Computed values

We ran EAM (force field) on bcc Nb (P = 8 GPa) and found that its cell volume per atom is 17.3 Å^3/atom. Measurements on Nb (Im-3m) at ambient pressure find a volume of 18.07 Å³/atom (diffraction).

When ordered Cd0.5Hg0.5Se0.5Te0.5 [P3m1] is calculated with DFT-PBE, the ΔE_f is -0.40 eV per atom.

We ran rSCAN on ordered In0.75Al0.25P0.75As0.25 [P3m1] (in the Ga3AlP3As lattice) and found that its calculated E_gap is 0.99 eV.

We ran rev-vdW-DF2 on YGe2SbTe5 [P3m1] (under biaxial strain of +1.5% in the (0001) plane, other dimensions fixed) and found that its energy difference ΔE with respect to the unstrained lattice is 3.875 meV atom⁻¹ and its average of the two in-plane principal stresses (tension taken as positive) is 1.357 GPa.

We ran DFT-PBEsol on BaNi2As2 [C2/m] ((001) in-plane biaxial strain of +2.4%) and found that its cell volume per atom is 20.0 Å^3/atom.

When MoSTe [R3m] (uniaxial ε_[1-100] = +2%, ε_⊥ = 0) is calculated with rVV10 (remark: without LO-TO splitting), the highest Γ-point phonon frequency is 385 cm^-1.

When Ba2NiMoSe6 [Fm-3m] (at 1.5 GPa) is calculated with DFT-PBEsol, the cell volume per atom is 23.4 Å^3/atom.

We ran SevenNet-0 (machine-learned potential) on Sc2BiAlO6 [R3] (+1% [0001] uniaxial strain) and found that its energy difference ΔE with respect to the unstrained lattice is 0.556 meV atom⁻¹ and its axial stress under uniaxial loading (tensile positive) is 1.463 GPa.